Q: What does r²SCAN+U give for orthorhombic MoPO4 [Cmcm] (T/K = 600)?
A: The lattice thermal conductivity is 12 W m⁻¹ K⁻¹, the lattice thermal conductivity κ_pure of isotopically pure material is 12 W m⁻¹ K⁻¹, the phonon thermal conductivity for a grain size of 100 nm is 7.2 W m⁻¹ K⁻¹, the phononic thermal diffusivity is 3.9 mm²/s, the isochoric heat capacity per unit volume is 3.02 MJ/(m³ K) and the heat-capacity-weighted anharmonic linewidth (% of frequency) is 2.2.

Task: estimate the r2SCAN result for sternbergite (AgFe2S3) (T/K = 300).
Answer: lattice thermal conductivity 1.3 W m⁻¹ K⁻¹, lattice thermal conductivity κ_pure of isotopically pure material 1.3 W m⁻¹ K⁻¹, phonon thermal conductivity for a grain size of 100 nm 0.87 W m⁻¹ K⁻¹, phononic thermal diffusivity 0.70 mm²/s, isochoric heat capacity per unit volume 1.82 MJ/(m³ K) and heat-capacity-weighted anharmonic linewidth (% of frequency) 4.0

Q: What does r²SCAN+rVV10 give for Ba6AsP3 [R3] (at 300 K)?
A: The lattice thermal conductivity is 1.1 W m⁻¹ K⁻¹, the lattice thermal conductivity κ_pure of isotopically pure material is 1.1 W m⁻¹ K⁻¹, the phonon thermal conductivity for a grain size of 100 nm is 0.82 W m⁻¹ K⁻¹, the phononic thermal diffusivity is 1.2 mm²/s, the isochoric heat capacity per unit volume is 0.97 MJ/(m³ K) and the heat-capacity-weighted anharmonic linewidth (% of frequency) is 3.0.

Q: What does r2SCAN give for ZnAlAsSe [R3m] (at 300 K)?
A: The lattice thermal conductivity is 18 W m⁻¹ K⁻¹, the lattice thermal conductivity κ_pure of isotopically pure material is 19 W m⁻¹ K⁻¹, the phonon thermal conductivity for a grain size of 100 nm is 8.8 W m⁻¹ K⁻¹, the phononic thermal diffusivity is 11 mm²/s, the isochoric heat capacity per unit volume is 1.66 MJ/(m³ K) and the heat-capacity-weighted anharmonic linewidth (% of frequency) is 0.68.

Task: estimate the r2SCAN result for tetragonal LiGa(SeO3)2 [I-42d] (T/K = 600).
Answer: κ_L along a 1.6 W m⁻¹ K⁻¹, κ_lat (b axis) 1.6 W m⁻¹ K⁻¹ and phonon thermal conductivity parallel to c 2.1 W m⁻¹ K⁻¹

Task: estimate the r²SCAN+U result for MnZrF6 [R-3] (at 300 K).
Answer: lattice thermal conductivity 1.5 W m⁻¹ K⁻¹, lattice thermal conductivity κ_pure of isotopically pure material 1.5 W m⁻¹ K⁻¹, phonon thermal conductivity for a grain size of 100 nm 1.5 W m⁻¹ K⁻¹, phononic thermal diffusivity 0.71 mm²/s, isochoric heat capacity per unit volume 2.16 MJ/(m³ K) and heat-capacity-weighted anharmonic linewidth (% of frequency) 7.5

Q: What does r2SCAN give for monoclinic CaCr2Se4 [P2/m] (T/K = 300)?
A: The lattice thermal conductivity is 6.8 W m⁻¹ K⁻¹, the lattice thermal conductivity κ_pure of isotopically pure material is 7.0 W m⁻¹ K⁻¹, the phonon thermal conductivity for a grain size of 100 nm is 5.0 W m⁻¹ K⁻¹, the phononic thermal diffusivity is 4.0 mm²/s, the isochoric heat capacity per unit volume is 1.70 MJ/(m³ K) and the heat-capacity-weighted anharmonic linewidth (% of frequency) is 0.98.

Task: estimate the r²SCAN+rVV10 result for rhombohedral KScTeSe [R3m] (T/K = 600).
Answer: lattice thermal conductivity 1.8 W m⁻¹ K⁻¹, lattice thermal conductivity κ_pure of isotopically pure material 1.8 W m⁻¹ K⁻¹, phonon thermal conductivity for a grain size of 100 nm 1.6 W m⁻¹ K⁻¹, phononic thermal diffusivity 1.3 mm²/s, isochoric heat capacity per unit volume 1.43 MJ/(m³ K) and heat-capacity-weighted anharmonic linewidth (% of frequency) 4.2

Task: estimate the r2SCAN result for alpha-bismuth tetratitanate (T/K = 300).
Answer: lattice thermal conductivity 2.6 W m⁻¹ K⁻¹, lattice thermal conductivity κ_pure of isotopically pure material 2.6 W m⁻¹ K⁻¹, phonon thermal conductivity for a grain size of 100 nm 2.3 W m⁻¹ K⁻¹, phononic thermal diffusivity 1.0 mm²/s, isochoric heat capacity per unit volume 2.60 MJ/(m³ K) and heat-capacity-weighted anharmonic linewidth (% of frequency) 4.1

Q: What does r2SCAN give for monoclinic strontium gallate [P21/c] (T/K = 600)?
A: The κ_L along a is 1.1 W m⁻¹ K⁻¹, the κ_lat (b axis) is 1.1 W m⁻¹ K⁻¹ and the phonon thermal conductivity parallel to c is 1.1 W m⁻¹ K⁻¹.

Task: estimate the r2SCAN result for Ca2Mg(PO4)2·2H2O [P-1] (at 300 K).
Answer: κ_L along a 4.3 W m⁻¹ K⁻¹, κ_lat (b axis) 4.2 W m⁻¹ K⁻¹ and phonon thermal conductivity parallel to c 3.2 W m⁻¹ K⁻¹

Task: estimate the r2SCAN result for SrGeN2 [C2/c] (at 300 K).
Answer: lattice thermal conductivity 3.4 W m⁻¹ K⁻¹, lattice thermal conductivity κ_pure of isotopically pure material 3.5 W m⁻¹ K⁻¹, phonon thermal conductivity for a grain size of 100 nm 2.7 W m⁻¹ K⁻¹, phononic thermal diffusivity 1.5 mm²/s, isochoric heat capacity per unit volume 2.24 MJ/(m³ K) and heat-capacity-weighted anharmonic linewidth (% of frequency) 1.9

Task: estimate the r²SCAN+U result for tetragonal ZnMn2F6 [P42/mnm] (T/K = 300).
Answer: κ_L along a 5.4 W m⁻¹ K⁻¹, κ_lat (b axis) 5.4 W m⁻¹ K⁻¹ and phonon thermal conductivity parallel to c 6.9 W m⁻¹ K⁻¹

Q: What does r2SCAN give for monoclinic Na2Er2O(BO3)2 [P21/c] (T/K = 300)?
A: The lattice thermal conductivity is 1.5 W m⁻¹ K⁻¹, the lattice thermal conductivity κ_pure of isotopically pure material is 1.5 W m⁻¹ K⁻¹, the phonon thermal conductivity for a grain size of 100 nm is 1.3 W m⁻¹ K⁻¹, the phononic thermal diffusivity is 0.58 mm²/s, the isochoric heat capacity per unit volume is 2.62 MJ/(m³ K) and the heat-capacity-weighted anharmonic linewidth (% of frequency) is 3.7.

In experiments on In2O3 (Ia-3), the thermal conductivity is 15 W/(m K) (single crystal, 300 K) and the thermal conductivity is 10 W/(m K) (ceramic, 298 K, approximate value).
Task: estimate the r2SCAN result for orthorhombic indium oxide [Pbcn] (T/K = 300).
Answer: κ_L along a 12 W m⁻¹ K⁻¹, κ_lat (b axis) 12 W m⁻¹ K⁻¹ and phonon thermal conductivity parallel to c 12 W m⁻¹ K⁻¹

Q: What does r²SCAN+rVV10 give for orthorhombic Sr2MnHfSe5 [Cmc21] (T/K = 600)?
A: The κ_L along a is 0.97 W m⁻¹ K⁻¹, the κ_lat (b axis) is 0.50 W m⁻¹ K⁻¹ and the phonon thermal conductivity parallel to c is 0.43 W m⁻¹ K⁻¹.

Q: What does r2SCAN give for LiNd2HO3 [Immm] (at 300 K)?
A: The κ_L along a is 5.6 W m⁻¹ K⁻¹, the κ_lat (b axis) is 5.3 W m⁻¹ K⁻¹ and the phonon thermal conductivity parallel to c is 5.3 W m⁻¹ K⁻¹.

Task: estimate the r²SCAN+rVV10 result for rhombohedral RbHoS2 [R-3m] (T/K = 600).
Answer: κ_L along a 2.5 W m⁻¹ K⁻¹, κ_lat (b axis) 2.5 W m⁻¹ K⁻¹ and phonon thermal conductivity parallel to c 1.5 W m⁻¹ K⁻¹

Q: What does r²SCAN+rVV10 give for tetragonal MgHgSn2P4 [I-4] (T/K = 600)?
A: The lattice thermal conductivity is 1.8 W m⁻¹ K⁻¹, the lattice thermal conductivity κ_pure of isotopically pure material is 1.8 W m⁻¹ K⁻¹, the phonon thermal conductivity for a grain size of 100 nm is 1.1 W m⁻¹ K⁻¹, the phononic thermal diffusivity is 1.1 mm²/s, the isochoric heat capacity per unit volume is 1.61 MJ/(m³ K) and the heat-capacity-weighted anharmonic linewidth (% of frequency) is 2.3.

Q: What does r2SCAN give for rhombohedral Li4SrP2 [R-3m] (T/K = 300)?
A: The lattice thermal conductivity is 3.7 W m⁻¹ K⁻¹, the lattice thermal conductivity κ_pure of isotopically pure material is 3.8 W m⁻¹ K⁻¹, the phonon thermal conductivity for a grain size of 100 nm is 2.6 W m⁻¹ K⁻¹, the phononic thermal diffusivity is 1.9 mm²/s, the isochoric heat capacity per unit volume is 1.99 MJ/(m³ K) and the heat-capacity-weighted anharmonic linewidth (% of frequency) is 2.3.

Task: estimate the r2SCAN result for orthorhombic lithium orthovanadate [Pmn21] (T/K = 600).
Answer: κ_L along a 7.5 W m⁻¹ K⁻¹, κ_lat (b axis) 5.7 W m⁻¹ K⁻¹ and phonon thermal conductivity parallel to c 8.6 W m⁻¹ K⁻¹

Q: What does r2SCAN give for monoclinic AuGeSiP3 [Cm] (T/K = 300) (remark: metallic, and in good metals electrons carry most of the heat; the lattice part leaves out scattering by electrons, so may be too high)?
A: The κ_L along a is 6.0 W m⁻¹ K⁻¹, the κ_lat (b axis) is 10 W m⁻¹ K⁻¹ and the phonon thermal conductivity parallel to c is 5.8 W m⁻¹ K⁻¹.

Task: estimate the r²SCAN+U result for rhombohedral ZnCoTi(PO4)3 [R3c] (T/K = 300).
Answer: κ_L along a 1.9 W m⁻¹ K⁻¹, κ_lat (b axis) 1.9 W m⁻¹ K⁻¹ and phonon thermal conductivity parallel to c 1.7 W m⁻¹ K⁻¹

Q: What does r2SCAN give for monoclinic ZnBe2Te3 [Cc] (T/K = 600)?
A: The κ_L along a is 8.1 W m⁻¹ K⁻¹, the κ_lat (b axis) is 7.2 W m⁻¹ K⁻¹ and the phonon thermal conductivity parallel to c is 8.0 W m⁻¹ K⁻¹.